DFT results

BLYP predicts that ordered WSi1.5Ge0.5 (No. 38) has an average DOS within approximately ±0.2 eV of the Fermi level of 0.107 states/eV per atom.

DFT (r2SCAN) gives VPd3 (Pm-3m) (+1% biaxial strain in the (001) plane) a V/N of 15 Å^3/atom. Measurements on unstrained VPd3 (I4/mmm) find a volume of 14.34 Å³/atom (diffraction).

evGW0@r2SCAN predicts that wolframite-type ScTaO4 (P2/c) (-1.2% uniaxial strain along [010]) has a calculated energy gap of 6.4 eV.

TM predicts that Br5Li2Ni (No. 8) has a highest spin magnetic moment among all atomic sites of 0.560 μB.

HSE06@PBE predicts that BiO6Pb2Ta (No. 12) (-3% equibiaxial strain in (100)) has a calculated minimum direct band gap of 3.174 eV.

MACE-MPA-0+D3(BJ) (machine-learned potential) predicts that orthorhombic BaSi2 (+1.2% equibiaxial strain in (100)) has a strain energy of 1.861 meV per atom and a half-trace of the in-plane stress tensor (compression negative) of 0.861 GPa.

hybrid DFT (HSE06) gives C14H24N2NiO15P4 (C2/c) (-2% biaxial strain in the (001) plane) a magnetic moment of 0.0 μ_B/atom.

DFT (PBEsol) gives C3Ga5N (No. 186) a bulk modulus of 152 GPa.

DFT (PBEsol) gives Bi2ClLaO4 (No. 123) (+1% equibiaxial strain in (001)) a direction-averaged hole mass mh (harmonic mean) of 1.071 mₑ, a median ħω of optical transitions of 5.922 eV, a strain energy of 2.077 meV per atom and a half-trace of the in-plane stress tensor (compression negative) of 2.100 GPa.

DFT (r2SCAN) gives ordered Ge0.75Si0.25 (No. 12) (+0.5% axial strain in the [100] direction) (remark: doubtful) an average electron effective mass of 0.17 mₑ.

r2SCAN+rVV10 predicts that GeNi4TiZn2 (No. 71) has a ΔHf of -0.3 eV/atom.

DFT (LDA) gives Ru3GaGe2 (P63/mmc) (remark: doubtful: it includes the strain energy of another functional's geometry) a ΔHf of 0.0 eV/atom.

DFT (PBEsol) gives AuC4Nb8Sn3 (No. 44) a V/N of 15 Å^3/atom.

DFT (PBEsol) predicts that BiGeIn (No. 8) has a theoretical density of 8.553 g/cm3, an average nearest-neighbour interatomic distance of 2.843 Å, a unit-cell edge length a of 6.532 Å, a b lattice parameter of 5.784 Å, a lattice parameter c of 8.403 Å and a β (conventional cell) of 104.1 degrees.

MACE-MPA-0 (machine-learned potential) gives AuNiRuSi3 (No. 6) a Hill-averaged shear modulus GH of 41.54 GPa, an isotropic Young's modulus in the Voigt–Reuss–Hill (VRH) scheme of 113.6 GPa, a ν (Hill average) of 0.368, a longitudinal sound speed in the polycrystalline material of 4.736 km s⁻¹, a S-wave velocity of the polycrystalline material of 2.167 km s⁻¹ and an elastic-constant Debye temperature TD of 303.1 K.

DFT (r2SCAN) gives Co4Fe3Ga (No. 123) (remark: doubtful: it includes the strain energy of another functional's geometry) a ΔHf of -0.2 eV/atom.